DFT results

ScNiCuIn (F4̄3m)
functional: DFT (r2SCAN)
bulk modulus B: 120 GPa

RhHg₂ (P4/mmm)
functional: DFT (r2SCAN)
bulk modulus B: 106 GPa

Ca3YIn4 (P4/mmm)
functional: DFT (r2SCAN)
bulk modulus B: 42 GPa

BaB₂Te₂S₆ (P1̄)
functional: r²SCAN+rVV10
bulk modulus B: 20 GPa

CoS (P63/m)
functional: DFT (r2SCAN)
bulk modulus B: 26 GPa

Sc₂Mg₂Co (I4/mmm)
functional: DFT (r2SCAN)
bulk modulus B: 59 GPa

Mn₄Ir₇Ge₆ (Im3̄m)
functional: DFT (r2SCAN)
bulk modulus B: 193 GPa

LaNiO3 (P4/mbm)
functional: r²SCAN+U
bulk modulus B: 180 GPa
lab value: LaNiO3 (R-3c): bulk modulus 188 GPa (powder, room-temperature measurement)